DFT results

KAu₂AsSe₄ (I222, orthorhombic) by r²SCAN (remark: doubtful: two programs disagree under PBEsol) → cell length b 8.302 angstrom
ordered Sr₀.₅Ca₁.₅Zn (P4/mmm, tetragonal) by PET-OMAD-S (machine-learned potential) → average volume per atom 30.5 A^3/atom
pilsenite (Bi₄Te₃) (R3̄m, rhombohedral), (112̄0) face, 9.0 Å thick film by LDA (remark: doubtful: it includes the strain energy of another functional's geometry) → specific surface energy 0.52 J m-2
LaRh₂Si₂N (I4/mmm, tetragonal) by GGA-PBEsol → elastic constant C33 344.1 GPa, elastic constant C44 69.32 GPa, Poisson's ratio (Voigt–Reuss–Hill average) 0.313, longitudinal wave speed c_L in a polycrystal 6.182 km s⁻¹, transverse elastic wave velocity in the polycrystal 3.227 km s⁻¹, Debye temperature from elastic constants 430.1 K
L12 Pt₃In (Pm3̄m, cubic), (111) face, 9.2 Å thick film by TM (remark: doubtful: it includes the strain energy of another functional's geometry) → specific surface energy 1.79 J m-2
B₂Al₃N₅ (Imm2, orthorhombic) by MS2 → conduction-band effective mass 0.39 mₑ
Cu2Sb-type MnAlGe (P4/nmm, tetragonal), Li incorporated on the Ge sublattice, site fraction 1/8 by r²SCAN → DOS near E_F (about ±0.4 eV) 0.345 states/eV per atom, spin polarization near the Fermi level 12.33 %, total spin magnetic moment of the cell 18.45 μ_B, maximum atom-resolved spin moment 2.570 μ_B
CaMnAsH (P4/nmm, tetragonal), neutral vacancy on the Ca sublattice, 32-atom host supercell by HSE06 → DOS near E_F (about ±0.4 eV) 0.161 states/eV per atom, spin polarization near the Fermi level 40.69 %, total spin magnetic moment of the cell 37.46 μ_B, maximum atom-resolved spin moment 4.398 μ_B
c-BP by HSE06 → calculated smallest direct gap 4.360 eV; vs experimental value: BP (F-43m): smallest direct gap = 4.25 eV (film, photo- and electroreflectance)
La₃ZnN (lanthanum zinc nitride) (R3̄c, rhombohedral), (112̄0) face, 3.5 Å thick film by SevenNet-l3i5 (machine-learned potential) → specific surface energy 0.63 J m-2
intermetallic NbSn₂ (I4/mcm, tetragonal) by LDA → DOS near E_F (about ±0.2 eV) 0.650 states/eV per atom
Bi₃InSb₂Te₉, sheet by vdW-DF-cx (remark: doubtful) → electron affinity χ 4.61 eV
NbAu4Ag (P4/mmm), (110) surface, 6.1 Å film by r²SCAN → DOS near E_F (about ±0.2 eV) 0.601 states/eV per atom
intermetallic Mg₄Au₂Ag₃ (P3̄m1, trigonal), neutral vacancy on the Au sublattice, 36-atom host supercell by GGA-PBEsol → DOS near E_F (about ±0.4 eV) 0.286 states/eV per atom
ordered InAs₀.₈₇₅Sb₀.₁₂₅ (R3, rhombohedral), N incorporated on the As sublattice (site 2 of 3), site fraction 1/14 by CAM-B3LYP (remark: doubtful) → calculated largest gap near E_F 1.120 eV, calculated E_gap (HOMO-LUMO) 1.120 eV
RuWO₅ (ruthenium tungsten oxide) (Pmma, orthorhombic), neutral vacancy on the O sublattice (next to 2 O, 1 Ru and 2 W), 28-atom host supercell by GGA-PBEsol → DOS near E_F (about ±0.4 eV) 0.279 states/eV per atom
Rh2AgZn3 (Cmmm), (010) surface, 6.3 Å film by GGA-PBEsol → WF 4.90 eV
Hf3Nb3SnSi (R-3) by r²SCAN → density 10.49 g/cc, mean nearest-neighbour distance 2.664 angstrom, cell length a 7.570 angstrom, length of lattice vector c 18.39 angstrom, mean interatomic distance between silicon and its 12 nearest neighbouring atoms 2.977 angstrom, mean interatomic distance between tin and its 12 nearest neighbouring atoms 2.995 angstrom
TaNb2W3 (P4/mmm), (101) surface, 12.2 Å film by r²SCAN → WF 3.78 eV
TaWN (P4/nmm) by r²SCAN → average volume per atom 12.4 A^3/atom
intermetallic Ta₂W, (110) film, thickness ≈ 9 Å, indexed as {611} in the underlying cubic cell, Nb substituted for the outermost W by WC → calculated E_gap 0.00 eV
pyrite-type PbO₂ (Pa3̄, cubic), Ga incorporated on the Pb sublattice, site fraction 1/8 by HSE06 (remark: doubtful: the moment doesn't fit the electron count, so bands are partly filled on this k-mesh) → total spin magnetic moment of the cell 1.25 μ_B, maximum atom-resolved spin moment 0.207 μ_B
intermetallic ZrZn (Pm3̄m, cubic), Ga incorporated on the Zn sublattice, site fraction 1/16 by SG4 (remark: doubtful: it includes the strain energy of another functional's geometry) → ΔE_sub -0.56 eV
cubic TiS₂ (Fd3̄m, cubic), Ir incorporated on the Ti sublattice, site fraction 1/16 by r2SCAN+SOC → ΔE_sub 3.62 eV
W₂As₃ (tungsten arsenide) (C2/m, monoclinic), Ir incorporated on the W sublattice (8-fold site), site fraction 1/12 by optB88-vdW → DOS near E_F (about ±0.4 eV) 0.391 states/eV per atom
intermetallic V₂Fe₃Pt₃ (C222, orthorhombic) by optB88-vdW (remark: doubtful) → DOS near E_F (about ±0.4 eV) 0.809 states/eV per atom, spin polarization near the Fermi level -40.78 %, maximum atom-resolved spin moment 2.327 μ_B
wurtzite CdO (P6₃mc, hexagonal), (112̄0) face, 14.5 Å thick film by LDA → ionisation energy 6.24 eV
TiSnS₄ (titanium tin sulfide) (P2₁/c, monoclinic) by OFR2 → DOS near E_F (about ±0.4 eV) 0.355 states/eV per atom
CsAuTeSe2 (C2/c) by GGA-PBEsol → formation enthalpy -0.46 eV per atom
intermetallic Ru₂Al₃ (I4/mmm, tetragonal), vanadium incorporated on the Ru sublattice, site fraction 1/10 by HSE06 → DOS near E_F (about ±0.4 eV) 0.188 states/eV per atom, spin polarization near the Fermi level -6.38 %, total spin magnetic moment of the cell 1.423 μ_B, maximum atom-resolved spin moment 1.501 μ_B
intermetallic BaPd₃Ga₄ (P4/mmm, tetragonal), neutral Ba self-interstitial, 32-atom cell, chemical potentials of the pure elements by HSE06 (remark: doubtful: it includes the strain energy of another functional's geometry) → formation enthalpy 3.33 eV
Rb₂Cd₂OSe₂ (C2/m, monoclinic), (010) face, 4.3 Å thick film by HSE06 → ionisation energy 3.47 eV